Relaxed structures from a DFT study of I on Se's site in MoSe2 (P63/mmc)

They can include metastable forms and reference structures, such as a clean host or a free molecule. Learned potentials proposed many of the starting structures, and made any amorphous part.

A periodic cell (IMo18Se35, charge +1), relaxed in r2SCAN+rVV10 with forces of up to 0.13 eV/Å left:
54
Lattice="9.916 0 0 4.958 8.5875 0 0 0 13.0926" pbc="T T T"
Se 1.655 0.954 1.612
Se 4.961 0.952 1.61
Se 8.267 0.953 1.612
Se 3.31 3.816 1.609
Se 6.612 3.816 1.609
Se 9.92 3.814 1.612
Se 4.961 6.676 1.609
Se 8.267 6.678 1.61
Se 11.571 6.678 1.61
Mo 3.305 1.905 3.266
Mo 6.606 1.905 3.265
Mo 9.913 1.902 3.271
Mo 4.956 4.764 3.268
Mo 8.258 4.765 3.265
Mo 11.57 4.765 3.266
Mo 6.608 7.623 3.265
Mo 9.914 7.627 3.268
Mo 13.22 7.623 3.266
Se 1.663 0.948 4.918
Se 8.258 0.948 4.917
Se 4.961 0.954 4.923
Se 3.311 3.816 4.925
Se 6.613 3.816 4.925
Se 9.919 3.824 4.917
Se 4.962 6.676 4.924
Se 8.266 6.676 4.923
Se 11.573 6.676 4.923
I 9.917 1.905 7.928
Se 3.336 1.906 8.172
Se 6.578 1.906 8.174
Se 4.957 4.767 8.181
Se 8.243 4.799 8.167
Se 11.585 4.795 8.171
Se 6.628 7.596 8.167
Se 9.914 7.63 8.178
Se 13.204 7.599 8.172
Mo 1.691 0.932 9.815
Mo 8.234 0.935 9.816
Mo 4.961 0.954 9.839
Mo 3.302 3.813 9.838
Mo 6.624 3.815 9.836
Mo 9.918 3.858 9.815
Mo 4.963 6.689 9.835
Mo 8.27 6.681 9.842
Mo 11.57 6.679 9.839
Se 9.915 1.903 11.431
Se 3.297 1.898 11.497
Se 6.616 1.899 11.495
Se 4.959 4.768 11.491
Se 8.27 4.766 11.498
Se 11.56 4.763 11.497
Se 6.614 7.634 11.498
Se 9.916 7.629 11.504
Se 13.218 7.635 11.496

A periodic cell (IMo18Se35, charge -1, atomic moments summing to 1.8 μB), relaxed in r2SCAN+rVV10:
54
Lattice="9.916 0 0 4.958 8.5875 0 0 0 13.0926" pbc="T T T"
Se 4.961 0.95 1.595
Se 1.655 0.952 1.593
Se 8.266 0.952 1.592
Se 3.305 3.816 1.595
Se 6.612 3.816 1.597
Se 9.919 3.815 1.597
Se 4.96 6.675 1.601
Se 8.264 6.678 1.597
Se 11.57 6.677 1.596
Mo 3.307 1.907 3.251
Mo 6.611 1.904 3.252
Mo 9.914 1.899 3.255
Mo 4.954 4.76 3.258
Mo 8.26 4.769 3.253
Mo 11.571 4.768 3.254
Mo 6.61 7.628 3.254
Mo 9.914 7.627 3.257
Mo 13.22 7.63 3.252
Se 1.667 0.949 4.902
Se 8.257 0.948 4.905
Se 4.961 0.952 4.918
Se 3.304 3.813 4.918
Se 6.616 3.812 4.916
Se 9.918 3.823 4.905
Se 4.959 6.676 4.918
Se 8.264 6.677 4.916
Se 11.572 6.678 4.918
I 9.925 1.905 7.837
Se 3.327 1.901 8.198
Se 6.595 1.895 8.191
Se 4.963 4.774 8.184
Se 8.237 4.799 8.169
Se 11.576 4.785 8.198
Se 6.624 7.594 8.171
Se 9.911 7.626 8.197
Se 13.204 7.61 8.179
Mo 3.327 3.825 9.842
Mo 6.619 3.82 9.841
Mo 4.958 6.688 9.842
Mo 1.715 0.885 9.855
Mo 8.224 0.91 9.852
Mo 4.965 0.951 9.852
Mo 9.885 3.913 9.861
Mo 8.254 6.671 9.858
Mo 11.574 6.679 9.853
Se 9.926 1.916 11.431
Se 3.31 1.913 11.508
Se 6.615 1.906 11.509
Se 4.964 4.773 11.501
Se 8.242 4.78 11.525
Se 11.58 4.766 11.509
Se 6.611 7.614 11.524
Se 9.915 7.628 11.513
Se 13.219 7.626 11.519

A periodic cell (IMo18Se35, atomic moments summing to 0.9 μB), relaxed in r2SCAN+rVV10 with forces of up to 0.11 eV/Å left:
54
Lattice="9.916 0 0 4.958 8.5875 0 0 0 13.0926" pbc="T T T"
Se 1.654 0.953 1.6
Se 4.96 0.951 1.601
Se 8.266 0.953 1.6
Se 3.309 3.816 1.601
Se 6.613 3.816 1.601
Se 9.919 3.814 1.605
Se 4.96 6.674 1.603
Se 8.265 6.677 1.601
Se 11.57 6.676 1.6
Mo 3.305 1.906 3.257
Mo 6.608 1.905 3.257
Mo 9.915 1.9 3.26
Mo 4.958 4.761 3.262
Mo 8.258 4.767 3.258
Mo 11.573 4.768 3.258
Mo 6.611 7.625 3.256
Mo 9.915 7.625 3.26
Mo 13.219 7.625 3.256
Se 1.665 0.945 4.906
Se 8.257 0.946 4.905
Se 4.96 0.952 4.919
Se 3.308 3.814 4.92
Se 6.615 3.813 4.92
Se 9.919 3.823 4.908
Se 4.961 6.676 4.919
Se 8.265 6.677 4.918
Se 11.573 6.677 4.918
I 9.91 1.929 7.876
Se 3.319 1.904 8.188
Se 6.586 1.901 8.179
Se 4.961 4.766 8.186
Se 8.24 4.8 8.171
Se 11.591 4.798 8.179
Se 6.629 7.604 8.181
Se 9.91 7.632 8.19
Se 13.204 7.611 8.183
Mo 8.213 0.93 9.845
Mo 4.958 0.957 9.848
Mo 3.308 3.821 9.842
Mo 6.624 3.809 9.84
Mo 9.918 3.87 9.818
Mo 4.961 6.682 9.841
Mo 11.571 6.682 9.847
Mo 1.71 0.913 9.856
Mo 8.264 6.676 9.853
Se 9.918 1.904 11.435
Se 3.304 1.907 11.514
Se 6.61 1.903 11.513
Se 4.964 4.767 11.495
Se 8.267 4.763 11.502
Se 11.566 4.766 11.5
Se 6.614 7.614 11.516
Se 9.914 7.631 11.508
Se 13.221 7.626 11.507

A periodic cell (IMo38Se75, charge +1), relaxed in r2SCAN+rVV10:
114
Lattice="-11.5687 -8.5875 0 -13.2214 5.725 0 -6.6107 0 -13.0926" pbc="T T T"
Se -16.526 -7.635 -11.486
Se -24.792 -4.772 -11.486
Se -21.489 -4.77 -11.489
Se -18.18 -4.77 -11.486
Se -14.871 -4.769 -11.488
Se -26.441 -1.909 -11.487
Se -23.139 -1.908 -11.485
Se -19.834 -1.906 -11.486
Se -16.526 -1.906 -11.486
Se -13.222 -1.908 -11.485
Se -9.919 -1.911 -11.486
Se -24.79 0.954 -11.484
Se -21.486 0.953 -11.484
Se -18.18 0.953 -11.484
Se -14.874 0.954 -11.486
Se -11.573 0.954 -11.488
Se -8.265 0.953 -11.486
Se -19.833 3.812 -11.488
Se -16.526 3.813 -11.487
Mo -18.18 -6.679 -9.829
Mo -14.869 -6.676 -9.83
Mo -26.444 -3.817 -9.826
Mo -23.14 -3.816 -9.826
Mo -19.838 -3.814 -9.831
Mo -16.522 -3.814 -9.83
Mo -13.22 -3.815 -9.825
Mo -24.79 -0.954 -9.825
Mo -21.486 -0.954 -9.824
Mo -18.18 -0.955 -9.825
Mo -14.873 -0.953 -9.825
Mo -11.569 -0.953 -9.826
Mo -8.264 -0.96 -9.83
Mo -23.138 1.908 -9.824
Mo -19.833 1.906 -9.825
Mo -16.527 1.907 -9.825
Mo -13.223 1.909 -9.825
Mo -9.922 1.911 -9.831
Mo -18.18 4.765 -9.83
Se -16.518 -7.64 -8.181
Se -21.488 -4.77 -8.169
Se -18.18 -4.76 -8.182
Se -14.872 -4.77 -8.168
Se -11.569 -4.771 -8.164
Se -26.442 -1.908 -8.167
Se -23.139 -1.909 -8.165
Se -19.834 -1.908 -8.167
Se -16.525 -1.907 -8.167
Se -13.221 -1.908 -8.165
Se -9.917 -1.91 -8.167
Se -8.274 0.948 -8.182
Se -21.486 0.953 -8.164
Se -18.18 0.952 -8.165
Se -14.875 0.954 -8.165
Se -11.571 0.955 -8.167
Se -19.833 3.813 -8.168
Se -16.527 3.814 -8.167
Se -13.224 3.817 -8.165
I -18.181 -6.681 -5.176
Se -14.828 -6.682 -4.925
Se -11.557 -6.683 -4.915
Se -23.135 -3.815 -4.915
Se -19.854 -3.775 -4.925
Se -16.506 -3.776 -4.925
Se -13.223 -3.819 -4.915
Se -9.927 -3.825 -4.915
Se -11.584 -0.962 -4.917
Se -8.29 -0.993 -4.924
Se -4.935 -0.993 -4.924
Se -21.488 -0.941 -4.915
Se -18.18 -0.937 -4.917
Se -14.873 -0.946 -4.915
Se -19.835 1.91 -4.915
Se -16.522 1.903 -4.915
Se -13.23 1.906 -4.915
Se -9.962 1.907 -4.925
Se -14.86 4.763 -4.917
Mo -13.208 -7.64 -3.255
Mo -21.477 -4.774 -3.26
Mo -14.883 -4.776 -3.259
Mo -11.574 -4.778 -3.252
Mo -8.268 -4.765 -3.252
Mo -18.18 -4.728 -3.28
Mo -23.131 -1.909 -3.252
Mo -19.834 -1.893 -3.255
Mo -16.528 -1.895 -3.255
Mo -13.23 -1.913 -3.253
Mo -9.93 -1.917 -3.255
Mo -6.613 -1.9 -3.259
Mo -11.582 0.947 -3.255
Mo -8.304 0.931 -3.279
Mo -4.92 0.932 -3.279
Mo -18.18 0.962 -3.253
Mo -16.516 3.81 -3.255
Mo -13.215 3.812 -3.253
Mo -14.875 0.954 -3.25
Se -6.612 1.908 -1.667
Se -14.871 -6.688 -1.6
Se -11.563 -6.684 -1.59
Se -23.128 -3.82 -1.595
Se -19.826 -3.809 -1.6
Se -16.534 -3.811 -1.6
Se -13.23 -3.823 -1.595
Se -9.924 -3.819 -1.59
Se -6.613 -3.806 -1.595
Se -14.877 -0.952 -1.588
Se -11.579 -0.96 -1.591
Se -8.274 -0.952 -1.6
Se -4.951 -0.951 -1.6
Se -21.484 -0.946 -1.59
Se -18.181 -0.943 -1.591
Se -16.525 1.91 -1.589
Se -13.222 1.907 -1.589
Se -9.918 1.901 -1.6
Se -14.865 4.767 -1.591

A periodic cell (IMo38Se75, charge -1, atomic moments summing to 1.7 μB), relaxed in r2SCAN+rVV10:
114
Lattice="-11.5687 -8.5875 0 -13.2214 5.725 0 -6.6107 0 -13.0926" pbc="T T T"
Se -16.524 -7.635 -11.489
Se -24.792 -4.772 -11.482
Se -21.489 -4.769 -11.486
Se -18.18 -4.768 -11.489
Se -14.871 -4.768 -11.485
Se -26.438 -1.908 -11.482
Se -23.139 -1.907 -11.48
Se -19.834 -1.904 -11.482
Se -16.526 -1.904 -11.483
Se -13.221 -1.907 -11.479
Se -9.919 -1.911 -11.482
Se -24.79 0.954 -11.478
Se -21.486 0.953 -11.479
Se -18.179 0.953 -11.48
Se -14.873 0.955 -11.482
Se -11.575 0.954 -11.486
Se -8.266 0.952 -11.491
Se -19.832 3.812 -11.485
Se -16.524 3.812 -11.482
Mo -18.18 -6.679 -9.831
Mo -14.871 -6.678 -9.829
Mo -26.443 -3.817 -9.821
Mo -23.141 -3.816 -9.822
Mo -19.836 -3.814 -9.829
Mo -16.524 -3.814 -9.828
Mo -13.221 -3.816 -9.819
Mo -24.789 -0.953 -9.818
Mo -21.486 -0.954 -9.819
Mo -18.18 -0.954 -9.82
Mo -14.874 -0.953 -9.82
Mo -11.569 -0.953 -9.821
Mo -8.264 -0.957 -9.829
Mo -23.138 1.907 -9.818
Mo -19.833 1.906 -9.82
Mo -16.526 1.906 -9.82
Mo -13.223 1.909 -9.819
Mo -9.92 1.908 -9.83
Mo -18.179 4.767 -9.828
Se -16.519 -7.638 -8.178
Se -21.485 -4.773 -8.164
Se -18.18 -4.761 -8.179
Se -14.876 -4.772 -8.162
Se -11.569 -4.771 -8.157
Se -26.444 -1.908 -8.16
Se -23.138 -1.909 -8.158
Se -19.833 -1.909 -8.16
Se -16.526 -1.909 -8.16
Se -13.22 -1.907 -8.159
Se -9.915 -1.907 -8.161
Se -21.485 0.954 -8.157
Se -18.179 0.953 -8.159
Se -14.874 0.954 -8.157
Se -11.568 0.956 -8.161
Se -8.272 0.95 -8.179
Se -19.832 3.818 -8.162
Se -16.527 3.816 -8.161
Se -13.223 3.817 -8.158
I -18.177 -6.676 -5.256
Se -14.845 -6.684 -4.899
Se -11.568 -6.681 -4.9
Se -23.146 -3.815 -4.899
Se -19.856 -3.784 -4.912
Se -16.515 -3.787 -4.901
Se -13.216 -3.813 -4.902
Se -9.921 -3.822 -4.899
Se -18.181 -0.951 -4.898
Se -14.872 -0.951 -4.896
Se -11.573 -0.955 -4.897
Se -8.281 -0.985 -4.908
Se -4.944 -0.992 -4.912
Se -21.49 -0.95 -4.899
Se -19.835 1.902 -4.898
Se -16.526 1.9 -4.895
Se -13.228 1.907 -4.897
Se -9.946 1.906 -4.899
Se -14.874 4.766 -4.898
Mo -13.214 -7.637 -3.236
Mo -21.488 -4.762 -3.245
Mo -14.867 -4.766 -3.246
Mo -11.571 -4.772 -3.239
Mo -8.268 -4.772 -3.238
Mo -18.197 -4.686 -3.236
Mo -23.141 -1.907 -3.238
Mo -19.839 -1.903 -3.237
Mo -16.525 -1.901 -3.235
Mo -13.22 -1.91 -3.238
Mo -9.919 -1.915 -3.237
Mo -6.611 -1.912 -3.244
Mo -18.182 0.95 -3.237
Mo -8.32 0.909 -3.236
Mo -4.902 0.898 -3.238
Mo -14.874 0.953 -3.234
Mo -11.578 0.954 -3.235
Mo -16.529 3.808 -3.236
Mo -13.226 3.815 -3.237
Se -6.609 1.912 -1.656
Se -14.869 -6.677 -1.579
Se -11.569 -6.68 -1.576
Se -23.141 -3.817 -1.582
Se -19.847 -3.804 -1.569
Se -16.52 -3.811 -1.576
Se -13.222 -3.818 -1.58
Se -9.921 -3.82 -1.577
Se -6.614 -3.818 -1.581
Se -21.49 -0.952 -1.577
Se -18.182 -0.954 -1.575
Se -14.872 -0.954 -1.576
Se -11.57 -0.955 -1.576
Se -8.268 -0.966 -1.572
Se -4.957 -0.97 -1.569
Se -16.528 1.903 -1.576
Se -13.225 1.909 -1.574
Se -9.922 1.911 -1.577
Se -14.876 4.768 -1.576

A periodic cell (IMo38Se75, atomic moments summing to 0.9 μB), relaxed in r2SCAN+rVV10:
114
Lattice="-11.5687 -8.5875 0 -13.2214 5.725 0 -6.6107 0 -13.0926" pbc="T T T"
Se -16.524 -7.636 -11.476
Se -24.791 -4.771 -11.468
Se -21.491 -4.768 -11.474
Se -18.18 -4.768 -11.474
Se -14.869 -4.768 -11.473
Se -26.438 -1.908 -11.469
Se -23.138 -1.907 -11.466
Se -19.835 -1.904 -11.468
Se -16.526 -1.904 -11.471
Se -13.221 -1.907 -11.467
Se -9.92 -1.914 -11.472
Se -24.79 0.954 -11.466
Se -21.487 0.953 -11.465
Se -18.181 0.953 -11.466
Se -14.872 0.954 -11.469
Se -11.574 0.954 -11.472
Se -8.266 0.952 -11.476
Se -19.831 3.811 -11.472
Se -16.522 3.811 -11.471
Mo -18.179 -6.682 -9.817
Mo -14.871 -6.679 -9.816
Mo -26.444 -3.818 -9.81
Mo -23.138 -3.818 -9.809
Mo -19.839 -3.816 -9.816
Mo -16.521 -3.815 -9.817
Mo -13.222 -3.818 -9.809
Mo -24.79 -0.956 -9.807
Mo -21.487 -0.955 -9.807
Mo -18.18 -0.956 -9.809
Mo -14.875 -0.954 -9.809
Mo -11.568 -0.956 -9.81
Mo -8.266 -0.961 -9.819
Mo -23.14 1.907 -9.807
Mo -19.834 1.906 -9.808
Mo -16.526 1.904 -9.809
Mo -13.223 1.908 -9.809
Mo -9.921 1.91 -9.817
Mo -18.176 4.766 -9.817
Se -16.518 -7.64 -8.168
Se -21.484 -4.773 -8.151
Se -18.179 -4.763 -8.167
Se -14.875 -4.772 -8.152
Se -26.444 -1.908 -8.151
Se -19.833 -1.911 -8.151
Se -16.526 -1.91 -8.152
Se -13.22 -1.907 -8.15
Se -9.915 -1.908 -8.151
Se -8.272 0.947 -8.17
Se -11.567 0.956 -8.153
Se -19.831 3.819 -8.154
Se -16.526 3.814 -8.15
Se -11.57 -4.771 -8.148
Se -23.138 -1.91 -8.147
Se -21.486 0.954 -8.147
Se -18.18 0.953 -8.149
Se -14.873 0.954 -8.149
Se -13.223 3.818 -8.15
I -18.192 -6.669 -5.221
Se -14.831 -6.67 -4.942
Se -11.563 -6.68 -4.911
Se -23.14 -3.81 -4.913
Se -19.855 -3.775 -4.928
Se -16.507 -3.776 -4.926
Se -13.223 -3.814 -4.911
Se -9.927 -3.823 -4.912
Se -11.578 -0.957 -4.915
Se -8.293 -0.987 -4.917
Se -4.936 -0.977 -4.911
Se -21.491 -0.94 -4.915
Se -18.179 -0.941 -4.914
Se -14.87 -0.944 -4.911
Se -19.834 1.905 -4.918
Se -16.523 1.907 -4.912
Se -13.23 1.91 -4.909
Se -9.965 1.92 -4.94
Se -14.866 4.767 -4.914
Mo -13.219 -7.631 -3.256
Mo -21.481 -4.771 -3.264
Mo -14.88 -4.776 -3.262
Mo -11.572 -4.773 -3.251
Mo -8.264 -4.763 -3.253
Mo -18.183 -4.725 -3.287
Mo -23.133 -1.902 -3.253
Mo -19.836 -1.891 -3.256
Mo -16.523 -1.896 -3.255
Mo -13.222 -1.901 -3.251
Mo -9.928 -1.914 -3.253
Mo -6.615 -1.917 -3.262
Mo -8.345 0.942 -3.271
Mo -4.876 0.949 -3.262
Mo -18.181 0.965 -3.252
Mo -11.575 0.959 -3.255
Mo -16.517 3.815 -3.25
Mo -13.22 3.822 -3.252
Mo -14.877 0.959 -3.248
Se -6.614 1.899 -1.683
Se -14.862 -6.678 -1.585
Se -11.567 -6.682 -1.594
Se -23.129 -3.815 -1.599
Se -19.821 -3.814 -1.609
Se -16.539 -3.817 -1.609
Se -13.232 -3.817 -1.6
Se -9.923 -3.818 -1.591
Se -6.612 -3.81 -1.593
Se -14.875 -0.953 -1.59
Se -11.573 -0.954 -1.592
Se -8.269 -0.957 -1.602
Se -4.96 -0.952 -1.601
Se -21.484 -0.947 -1.593
Se -18.18 -0.947 -1.595
Se -16.528 1.911 -1.587
Se -13.223 1.91 -1.593
Se -9.926 1.911 -1.589
Se -14.869 4.771 -1.591

A periodic cell (IMo18Se35, charge +1), relaxed in HSE06:
54
Lattice="9.916 0 0 4.958 8.5875 0 0 0 13.0926" pbc="T T T"
Se 1.654 0.953 1.634
Se 4.959 0.951 1.632
Se 8.266 0.952 1.634
Se 3.309 3.815 1.631
Se 6.611 3.815 1.63
Se 9.918 3.813 1.634
Se 4.96 6.675 1.631
Se 8.266 6.677 1.631
Se 11.57 6.677 1.632
Mo 3.305 1.905 3.266
Mo 6.606 1.905 3.265
Mo 9.914 1.902 3.271
Mo 4.957 4.764 3.268
Mo 8.258 4.765 3.265
Mo 11.57 4.765 3.266
Mo 6.608 7.624 3.265
Mo 9.914 7.627 3.268
Mo 13.22 7.623 3.266
Se 1.662 0.947 4.896
Se 8.257 0.947 4.895
Se 4.96 0.953 4.901
Se 3.309 3.815 4.903
Se 6.612 3.815 4.903
Se 9.917 3.823 4.896
Se 4.961 6.675 4.903
Se 8.264 6.676 4.902
Se 11.572 6.675 4.902
I 9.918 1.906 7.949
Se 3.337 1.907 8.194
Se 6.579 1.907 8.195
Se 4.958 4.768 8.203
Se 8.244 4.8 8.188
Se 11.586 4.795 8.192
Se 6.629 7.597 8.189
Se 9.915 7.631 8.2
Se 13.205 7.6 8.193
Mo 1.691 0.932 9.815
Mo 8.234 0.935 9.816
Mo 4.961 0.954 9.839
Mo 3.302 3.813 9.838
Mo 6.624 3.815 9.836
Mo 9.918 3.858 9.815
Mo 4.963 6.689 9.835
Mo 8.27 6.68 9.842
Mo 11.57 6.678 9.839
Se 9.917 1.905 11.409
Se 3.298 1.899 11.476
Se 6.617 1.9 11.474
Se 4.96 4.769 11.469
Se 8.272 4.767 11.477
Se 11.561 4.764 11.476
Se 6.615 7.635 11.476
Se 9.917 7.63 11.483
Se 13.22 7.636 11.474

A periodic cell (IMo18Se35, net moment 1 μB), relaxed in HSE06 with forces of up to 0.13 eV/Å left:
54
Lattice="9.916 0 0 4.958 8.5875 0 0 0 13.0926" pbc="T T T"
Se 1.653 0.952 1.621
Se 4.96 0.951 1.621
Se 8.266 0.952 1.621
Se 3.31 3.816 1.622
Se 6.612 3.816 1.622
Se 9.919 3.813 1.624
Se 4.96 6.674 1.622
Se 8.266 6.676 1.621
Se 11.57 6.676 1.62
Mo 3.304 1.904 3.256
Mo 6.607 1.903 3.256
Mo 9.914 1.9 3.26
Mo 4.957 4.763 3.26
Mo 8.259 4.766 3.257
Mo 11.57 4.766 3.257
Mo 6.61 7.624 3.255
Mo 9.914 7.626 3.258
Mo 13.218 7.623 3.255
Se 1.663 0.945 4.885
Se 8.257 0.945 4.885
Se 4.96 0.953 4.893
Se 3.308 3.814 4.895
Se 6.614 3.813 4.895
Se 9.919 3.822 4.888
Se 4.96 6.676 4.894
Se 8.265 6.676 4.894
Se 11.572 6.676 4.894
I 9.898 1.925 7.904
Se 3.32 1.91 8.211
Se 6.58 1.906 8.196
Se 4.964 4.763 8.203
Se 8.242 4.8 8.199
Se 11.591 4.8 8.204
Se 6.627 7.605 8.214
Se 9.908 7.637 8.218
Se 13.205 7.607 8.212
Mo 8.201 0.941 9.837
Mo 4.96 0.964 9.85
Mo 3.314 3.832 9.841
Mo 6.622 3.812 9.84
Mo 9.921 3.868 9.816
Mo 4.959 6.664 9.842
Mo 11.568 6.684 9.848
Mo 1.732 0.916 9.867
Mo 8.266 6.675 9.856
Se 9.921 1.896 11.411
Se 3.313 1.916 11.497
Se 6.609 1.904 11.494
Se 4.967 4.763 11.48
Se 8.273 4.758 11.478
Se 11.564 4.766 11.475
Se 6.608 7.605 11.496
Se 9.914 7.634 11.487
Se 13.224 7.625 11.478

A periodic cell (IMo18Se35, charge -1, net moment 2 μB), relaxed in HSE06:
54
Lattice="9.916 0 0 4.958 8.5875 0 0 0 13.0926" pbc="T T T"
Se 4.96 0.95 1.615
Se 1.654 0.952 1.614
Se 8.266 0.952 1.613
Se 3.307 3.816 1.616
Se 6.611 3.815 1.616
Se 9.918 3.814 1.617
Se 4.959 6.675 1.618
Se 8.265 6.677 1.615
Se 11.57 6.676 1.615
Mo 3.305 1.905 3.25
Mo 6.608 1.902 3.25
Mo 9.913 1.9 3.254
Mo 4.955 4.763 3.256
Mo 8.259 4.767 3.252
Mo 11.569 4.766 3.252
Mo 6.61 7.625 3.252
Mo 9.913 7.626 3.255
Mo 13.218 7.627 3.251
Se 1.664 0.948 4.881
Se 8.257 0.948 4.882
Se 4.96 0.952 4.891
Se 3.306 3.813 4.892
Se 6.614 3.812 4.891
Se 9.918 3.822 4.883
Se 4.959 6.676 4.892
Se 8.265 6.677 4.892
Se 11.571 6.677 4.893
I 9.923 1.909 7.855
Se 3.326 1.901 8.226
Se 6.598 1.899 8.221
Se 4.96 4.771 8.197
Se 8.235 4.801 8.198
Se 11.58 4.788 8.221
Se 6.622 7.592 8.198
Se 9.912 7.626 8.228
Se 13.209 7.609 8.207
Mo 3.336 3.832 9.842
Mo 6.605 3.833 9.841
Mo 4.962 6.668 9.842
Mo 1.722 0.879 9.86
Mo 8.218 0.902 9.859
Mo 4.966 0.953 9.855
Mo 9.892 3.928 9.862
Mo 8.254 6.673 9.86
Mo 11.579 6.682 9.855
Se 9.927 1.919 11.409
Se 3.312 1.916 11.485
Se 6.614 1.914 11.486
Se 4.962 4.77 11.488
Se 8.235 4.78 11.503
Se 11.587 4.769 11.488
Se 6.606 7.607 11.502
Se 9.916 7.629 11.488
Se 13.226 7.619 11.498

A periodic cell (IMo18Se35, net moment 1 μB), relaxed in HSE06 with forces of up to 0.25 eV/Å left:
54
Lattice="9.916 0 0 4.958 8.5875 0 0 0 13.0926" pbc="T T T"
Se 1.652 0.952 1.622
Se 4.959 0.951 1.621
Se 8.266 0.952 1.623
Se 3.308 3.816 1.621
Se 6.611 3.815 1.622
Se 9.918 3.813 1.624
Se 4.959 6.674 1.622
Se 8.265 6.676 1.622
Se 11.569 6.677 1.621
Mo 3.305 1.904 3.255
Mo 6.606 1.904 3.256
Mo 9.914 1.901 3.26
Mo 4.956 4.763 3.26
Mo 8.258 4.766 3.257
Mo 11.569 4.767 3.256
Mo 6.609 7.624 3.256
Mo 9.913 7.626 3.258
Mo 13.219 7.623 3.256
Se 1.663 0.947 4.885
Se 8.257 0.946 4.886
Se 4.959 0.952 4.894
Se 3.307 3.814 4.895
Se 6.612 3.813 4.896
Se 9.918 3.823 4.886
Se 4.959 6.675 4.895
Se 8.264 6.677 4.894
Se 11.57 6.677 4.894
I 9.909 1.922 7.908
Se 3.322 1.898 8.225
Se 6.582 1.9 8.205
Se 4.965 4.761 8.196
Se 8.234 4.794 8.187
Se 11.589 4.796 8.207
Se 6.619 7.585 8.19
Se 9.905 7.627 8.213
Se 13.208 7.6 8.201
Mo 4.966 0.949 9.849
Mo 8.246 0.935 9.813
Mo 3.325 3.836 9.841
Mo 6.617 3.813 9.838
Mo 9.897 3.906 9.837
Mo 4.959 6.666 9.836
Mo 8.256 6.668 9.848
Mo 11.568 6.684 9.844
Mo 1.718 0.865 9.861
Se 9.941 1.915 11.404
Se 3.314 1.915 11.481
Se 6.63 1.895 11.472
Se 4.968 4.763 11.482
Se 8.258 4.766 11.492
Se 11.581 4.772 11.477
Se 6.61 7.597 11.503
Se 9.911 7.625 11.485
Se 13.225 7.638 11.469

A periodic cell (IMo18Se35, charge +1), relaxed in DD-RSH-CAM:
54
Lattice="9.916 0 0 4.958 8.5875 0 0 0 13.0926" pbc="T T T"
Se 1.654 0.953 1.633
Se 4.96 0.952 1.631
Se 8.266 0.953 1.633
Se 3.309 3.815 1.63
Se 6.611 3.815 1.629
Se 9.918 3.813 1.633
Se 4.96 6.675 1.63
Se 8.266 6.677 1.63
Se 11.57 6.677 1.631
Mo 3.305 1.905 3.266
Mo 6.606 1.905 3.265
Mo 9.913 1.902 3.271
Mo 4.956 4.764 3.268
Mo 8.258 4.765 3.265
Mo 11.57 4.765 3.266
Mo 6.608 7.623 3.265
Mo 9.914 7.627 3.268
Mo 13.22 7.623 3.266
Se 1.662 0.947 4.897
Se 8.257 0.947 4.896
Se 4.96 0.953 4.902
Se 3.309 3.815 4.904
Se 6.612 3.815 4.904
Se 9.918 3.823 4.896
Se 4.961 6.675 4.903
Se 8.265 6.676 4.902
Se 11.572 6.675 4.903
I 9.918 1.906 7.949
Se 3.337 1.906 8.193
Se 6.579 1.906 8.194
Se 4.958 4.768 8.202
Se 8.244 4.8 8.188
Se 11.586 4.795 8.192
Se 6.629 7.597 8.188
Se 9.915 7.63 8.199
Se 13.205 7.6 8.193
Mo 1.691 0.932 9.815
Mo 8.234 0.935 9.816
Mo 4.961 0.954 9.839
Mo 3.302 3.813 9.838
Mo 6.624 3.815 9.836
Mo 9.918 3.858 9.815
Mo 4.963 6.689 9.835
Mo 8.27 6.681 9.842
Mo 11.57 6.678 9.839
Se 9.917 1.905 11.41
Se 3.298 1.899 11.476
Se 6.617 1.9 11.475
Se 4.96 4.769 11.47
Se 8.271 4.767 11.477
Se 11.561 4.764 11.476
Se 6.615 7.635 11.477
Se 9.917 7.63 11.484
Se 13.22 7.635 11.475

A periodic cell (IMo18Se35, net moment 1 μB), relaxed in DD-RSH-CAM with forces of up to 0.18 eV/Å left:
54
Lattice="9.916 0 0 4.958 8.5875 0 0 0 13.0926" pbc="T T T"
Se 1.654 0.952 1.62
Se 4.96 0.951 1.621
Se 8.267 0.952 1.62
Se 3.31 3.816 1.621
Se 6.612 3.816 1.621
Se 9.919 3.813 1.623
Se 4.96 6.675 1.621
Se 8.266 6.676 1.62
Se 11.57 6.676 1.619
Mo 3.304 1.904 3.256
Mo 6.607 1.903 3.255
Mo 9.914 1.9 3.26
Mo 4.957 4.763 3.26
Mo 8.259 4.766 3.257
Mo 11.57 4.766 3.257
Mo 6.61 7.624 3.255
Mo 9.914 7.626 3.259
Mo 13.218 7.623 3.254
Se 1.663 0.945 4.886
Se 8.257 0.945 4.885
Se 4.96 0.953 4.894
Se 3.308 3.814 4.896
Se 6.614 3.813 4.896
Se 9.919 3.822 4.888
Se 4.96 6.676 4.895
Se 8.265 6.677 4.895
Se 11.572 6.676 4.895
I 9.901 1.923 7.903
Se 3.322 1.911 8.207
Se 6.579 1.907 8.194
Se 4.963 4.763 8.203
Se 8.242 4.8 8.199
Se 11.59 4.8 8.204
Se 6.628 7.604 8.213
Se 9.909 7.637 8.217
Se 13.205 7.608 8.213
Mo 8.195 0.943 9.84
Mo 4.961 0.965 9.85
Mo 3.314 3.83 9.841
Mo 6.622 3.813 9.84
Mo 9.921 3.865 9.816
Mo 4.961 6.664 9.842
Mo 11.568 6.684 9.848
Mo 1.734 0.919 9.864
Mo 8.268 6.676 9.856
Se 9.919 1.894 11.41
Se 3.313 1.914 11.499
Se 6.607 1.905 11.498
Se 4.966 4.762 11.48
Se 8.273 4.758 11.478
Se 11.563 4.765 11.476
Se 6.609 7.606 11.497
Se 9.914 7.635 11.488
Se 13.224 7.623 11.48
